{"formula": "RhV", "sg": "Cmmm", "xc": "HSE", "remark": "doubtful: it includes the strain energy of another functional's geometry", "heat of formation [eV per atom]": -0.57}
{"formula": "Pb3GeSn2", "sg": "P3m1", "xc": "GGA-PBEsol", "heat of formation [eV per atom]": 0.22}
{"formula": "Sc3O4Br", "sg": "P4/mmm", "xc": "r²SCAN", "heat of formation [eV per atom]": -3.37}
{"formula": "AuAgLa₂O₆", "sg": "Pm", "xc": "DFT-LDA", "heat of formation [eV per atom]": -2.22}
{"formula": "chalcopyrite InCuTe₂", "measured": "formation enthalpy -107.1 kJ/mol", "xc": "r²SCAN", "remark": "doubtful: it includes the strain energy of another functional's geometry", "heat of formation [eV per atom]": -0.37}
{"formula": "SnCoCl₆", "sg": "R3̄", "xc": "SCAN+rVV10", "remark": "doubtful: it includes the strain energy of another functional's geometry", "heat of formation [eV per atom]": -1.06}
{"formula": "Ag2Ga2Te3S", "sg": "C2", "xc": "HSE", "heat of formation [eV per atom]": -0.44}
{"formula": "Cd₄SSe₃", "sg": "P3m1", "xc": "GGA-PBEsol", "heat of formation [eV per atom]": -0.58}
{"formula": "L21 Co₂FeGe", "measured": "formation enthalpy -46.39 kJ/mol (powder, 298 K, high-temperature direct synthesis calorimetry)", "xc": "MACE-MPA-0 (machine-learned potential)", "heat of formation [eV per atom]": -0.16}
{"formula": "AgAuCaBa", "sg": "F4̄3m", "xc": "MS0", "heat of formation [eV per atom]": -0.46}
{"formula": "AlPtSc", "sg": "P6̄2m", "xc": "vdW-DF-cx", "remark": "doubtful: it includes the strain energy of another functional's geometry", "heat of formation [eV per atom]": -1.13}
{"formula": "ZrSi₂C₃", "sg": "P3m1", "xc": "PET-OMAD-S (machine-learned potential)", "heat of formation [eV per atom]": -0.07}
{"formula": "K3Ag3Sb2", "sg": "R-3m", "xc": "DFT-LDA", "remark": "doubtful: it includes the strain energy of another functional's geometry", "heat of formation [eV per atom]": -0.31}
{"formula": "ZrSc₂In", "sg": "P4/mmm", "xc": "HSE", "remark": "doubtful: it includes the strain energy of another functional's geometry", "heat of formation [eV per atom]": -0.30}
{"formula": "RbZnAs", "sg": "P63/mmc", "xc": "GAM", "heat of formation [eV per atom]": -0.25}
{"formula": "PtTe₃", "sg": "P4/mmm", "xc": "SCAN", "heat of formation [eV per atom]": 0.04}